Computed values

B2 CuPd | rSCAN | volume 13 Å³/atom [experiment: volume 13.34 Å³/atom (diffraction)]